Calculated properties

Compound; Space group; Functional; Mean atomic volume [Å³ per atom]; measured
DyCo2In; Pmma; r2SCAN meta-GGA; 18; -
RhSbBr6; C2; r²SCAN+rVV10; 30; -
GaGe5La8; I-4, tetragonal; r2SCAN meta-GGA; 30; -
K3LiPa2Se6; C2/m, monoclinic; r²SCAN+rVV10; 29; -
Ge2N2O; Cc, monoclinic; r2SCAN meta-GGA; 13; Ge2N2O (Cmc21): volume 13.68 Å³/atom (diffraction)
AsBaCuF; P4/nmm, tetragonal; r2SCAN meta-GGA; 20; -
HfNi2Si2; P4/nmm; r2SCAN meta-GGA; 13; -
Co2K2O6Pt; C2/m, monoclinic; r²SCAN+U; 12; -
Bi2InPd7; I4/mmm, tetragonal; r2SCAN meta-GGA; 19; -
CaPdZn2; Pnma, orthorhombic; r2SCAN meta-GGA; 19; -
cubic B7BrCu3O13; -; r²SCAN+U; 9; volume 8.90 Å³/atom (diffraction)
La3Ni4Sn4; Immm, orthorhombic; r2SCAN meta-GGA; 23; -